First-principles data

We ran optB88-vdW on Hf$_5$C$_4$N(010) surface (Immm) (9.2 Å thick) and found that its DOS within ~0.2 eV of E$_F$ is 0.202 states/eV per atom. We ran TM on Ta$_2$Nb$_2$As$_7$P (P1) (remark: doubtful: it includes the strain energy of another functional's geometry) and found that its E$_{form}$ is -0.62 eV atom⁻¹. We ran PBEsol+DMFT on a neutral Al vacancy (12-fold site) in Hf3CrAl2C2 (P3m1) (32-atom cell) and found that its largest paramagnetic-state d-shell local moment at long times is 1.100 Bohr magnetons and its maximum equal-time d-shell moment is 2.284 Bohr magnetons. When the $\mathrm{K_{La}}$ defect in rhombohedral LaGaO$_3$ (sublattice concentration 1/8) is calculated with DFT-HSE06, the calculated maximum bandgap in the neighbourhood of the Fermi energy is 4.879 eV, the calculated energy of the lowest unoccupied state relative to the highest occupied state is 0.000 eV, the net spin magnetization integrated over the cell is 2 Bohr magnetons and the largest local spin magnetic moment μ$_{spin}$ is 0.173 Bohr magnetons. In the lab, undoped LaGaO3 (Pnma) shows a band gap of 4.4 eV. When Li2V2Os2SnPb (P-4m2) is calculated with DFT-r2SCAN, the calculated band gap is 0.33 eV. We ran DFT-HSE06 on CsTl$_4$I$_5$ (Immm) and found that its calculated band gap is 3.23 eV. We ran DFT-r2SCAN on Ge substituting for Be in BeO (P42/mnm) (1 in 16) and found that its substitution energy E$_{sub}$ is 7.50 eV. When Ni$_2$Ge$_3$O$_8$(100) surface (C2/m) (4.7 Å thick) is calculated with DFT-r2SCAN, the largest local spin magnetic moment μ$_{spin}$ is 1.577 Bohr magnetons. When the (11-20) surface of Sc2N (P63mc) (6.4 Å film) is calculated with DFT-HSE06, the DOS within ~0.2 eV of E$_F$ is 0.772 states/eV per atom. When a neutral Mo vacancy in Mg3MoO6 (R3) (70-atom cell) is calculated with OFR2, the calculated maximum bandgap in the neighbourhood of the Fermi energy is 1.315 eV and the calculated energy of the lowest unoccupied state relative to the highest occupied state is 0.404 eV. When YCuIn (P-62m) is calculated with PET-OMat-S (machine-learned potential), the E$_{form}$ is -0.44 eV atom⁻¹. We ran DD-RSH-CAM on the $\mathrm{Se_{S}}$ defect in Na$_2$HSI (P$\bar{1}$) (sublattice concentration 1/6) and found that its calculated maximum bandgap in the neighbourhood of the Fermi energy is 5.727 eV and its calculated energy of the lowest unoccupied state relative to the highest occupied state is 5.727 eV.